Computed values

YbAgGe in P-62m
functional: vdW-DF2
magnetic moment: 0.0 μB/atom

zircon-type YbVO4
functional: BLYP
magnetic moment: 0.2 μB/atom

spinel CuRh2S4 in #227
functional: B3LYP
magnetic moment: 0.0 μB/atom

covellite CuS in #194
functional: r2SCAN
magnetic moment: 0.0 μB/atom

hexagonal VCo3 in #194
functional: r2SCAN+D3
magnetic moment: 0.5 μB/atom

hexagonal HoMnO3 in #185
functional: r2SCAN0
remark: 4f moments left out
magnetic moment: 0.3 μB/atom

rhombohedral CuSiO3·H2O in #148
functional: LDA
remark: in its own antiferromagnetic order
magnetic moment: 0.0 μB/atom

cubic LaOs4Sb12 in #204
functional: BLYP
magnetic moment: 0.0 μB/atom

B19 TiPd in Pmma
functional: r2SCAN+D3
remark: in its own antiferromagnetic order
magnetic moment: 0.0 μB/atom

LuFe2O4 in R-3m
functional: AM05
remark: in its own antiferromagnetic order
magnetic moment: 0.0 μB/atom
measured: net moment = 0.414 μB/atom (a saturated moment, from the magnetisation)

tetragonal CeCu2Si2 in #139
functional: AM05
magnetic moment: 0.0 μB/atom

inverse spinel Fe2TiO4 in #74
functional: optB88-vdW
magnetic moment: 0.0 μB/atom
measured: Fe2TiO4 (ulvöspinel, Fd-3m): saturation moment per atom = 0.029 μB (in a saturating field, approximate; weak net moment of a nominal antiferromagnet)